Computed values

## BaAgSiGe2 (I4mm)
PET-OMat-S (machine-learned potential) results
lowest ω_opt(Γ) (< 0 if imaginary): 89.97 cm⁻¹

## Ag2SnS2Te (Imm2)
HSE06 results
calculated band-gap energy: 0.93 eV

## WNi3 (Pm-3m)
r2SCAN+SOC results
N(E) within ~0.2 eV of E_F: 1.131 states/eV per atom
largest atomic spin magnetic moment: 0.741 μ_B
maximum absolute site-resolved orbital moment m_orb: 0.125 μ_B

## SrSnF6 (R-3)
PET-MAD-S 1.6 (machine-learned potential) results
remark: without LO-TO splitting
highest optical phonon frequency at Γ: 581 cm⁻¹

## TaWV2S8 (P3m1)
rVV10 results
remark: without LO-TO splitting
highest optical phonon frequency at Γ: 403 cm⁻¹

## RuRhAu2 (F222)
PBEsol+SOC results
N(E) within ~0.4 eV of E_F: 1.328 states/eV per atom
mixing enthalpy with respect to I41/amd RhAu and I41/amd RuAu: 22.76 meV atom⁻¹

## RbAlPH (P63mc)
rev-vdW-DF2 results
conduction-band effective mass: 0.44 m_0

## Rb4HCl2Br (P2/m), -0.5% uniaxial deformation along [100]
PET-OMAD-S (machine-learned potential) results
lowest ω_opt(Γ) (< 0 if imaginary): 34.39 cm⁻¹

## BaMgTe2 (R3m)
PBEsol+D3(BJ) results
volume per atom: 31.5 Å^3/atom

## Ba2BiBr (C2/m)
AFQMC results
cohesive energy E_c: 3.625 eV atom⁻¹

## PtSeTe (P3m1)
r2SCAN+rVV10 results
volume per atom: 22.6 Å^3/atom

## HfFeNiSi2 (I-4m2)
MACE-MPA-0 (machine-learned potential) results
G_H: 77.84 GPa
aggregate Young's modulus Y (VRH): 203.1 GPa
C11: 246.6 GPa
C12: 118.4 GPa
C13: 140.7 GPa
C33: 271.7 GPa

## Al3GaO4 (P1), +2.4% uniaxial strain along [001]
G0W0+BSE results
binding energy of the first direct exciton: 0.869 eV
E_opt (first bright exciton): 3.841 eV
n(589 nm) with excitonic effects: 2.075

## Al7NP6 (I-4m2)
r2SCAN results
hole eff. mass (directional harmonic avg.): 0.397 m_0

## Pb2AlNbO6 (Pmm2)
optB86b-vdW results
remark: doubtful: it includes the strain energy of another functional's geometry
ΔE_f: -2.38 eV atom⁻¹

## K2HfWO6 (Fm-3m)
r2SCAN results
ΔE_f: -2.84 eV atom⁻¹

## NaCdPO4 (I-4), +3% isotropic strain within the (100) plane
r2SCAN results
static ε_r: 5.7

## La2SbSe (R-3m)
PET-OMAD-S (machine-learned potential) results
remark: without LO-TO splitting
highest optical phonon frequency at Γ: 164 cm⁻¹

## S (Cmme)
BEEF-vdW results
remark: without LO-TO splitting
highest optical phonon frequency at Γ: 717 cm⁻¹
expt.: S (Fddd): highest zone-centre phonon 477 cm⁻¹ (the highest of the modes with A_g symmetry, below 20 K, by vibrational spectroscopy)

## ordered HgS0.4Se0.6 (Imm2)
PET-MAD-S 1.6 (machine-learned potential) results
remark: without LO-TO splitting
highest optical phonon frequency at Γ: 257 cm⁻¹

## CaYPtGa (Amm2)
HSE06 results
calculated band-gap energy: 0.00 eV

## Ta3Mo (Cmcm), same cell size and shape as V3Mo
TPSS results
calculated band-gap energy: 0.00 eV

## MoPt2-type CrNi2 (Immm)
r2SCAN-L results
volume per atom: 10.7 Å^3/atom

## V3Fe5 (R32), same cell size and shape as Mn3Fe5
PBEsol results
remark: doubtful: two programs disagree under PBEsol
net spin moment: 0.22 μB per atom

## V6Ge2P (P-62m)
optB86b-vdW results
remark: doubtful: it includes the strain energy of another functional's geometry
ΔE_f: -0.49 eV atom⁻¹

## Fr3ScF6 (I4/m)
PBEsol results
static ε_r: 11.1

## Ca3Zr2TiN6 (C2/m)
PBEsol results
volume per atom: 12.4 Å^3/atom

## ScAu2Sb (P4/mmm)
HSE06 results
calculated band-gap energy: 0.00 eV

## BaMg2AgGa (I4mm)
PBEsol results
remark: doubtful: it relaxed to a cell whose proportions differ from the given one's by over 8%
N(E) within ~0.2 eV of E_F: 0.851 states/eV per atom
directionally averaged bare plasma frequency: 4.571 eV
Drude ħω_p (ab-plane component): 4.589 eV
free-carrier plasma energy in the c direction: 4.537 eV
(ρλ)_avg over directions: 12.19 10⁻¹⁶ Ω m²
ρλ figure of merit for basal-plane transport: 10.72 10⁻¹⁶ Ω m²

## Au2ZnSnS3Se (P1)
WC results
remark: doubtful: it includes the strain energy of another functional's geometry
ΔE_f: -0.25 eV atom⁻¹

## Ga2STe2 (Imm2)
r2SCAN results
remark: without LO-TO splitting
highest optical phonon frequency at Γ: 371 cm⁻¹

## YAgSn (P-6m2)
WC results
N(E) within ~0.4 eV of E_F: 0.356 states/eV per atom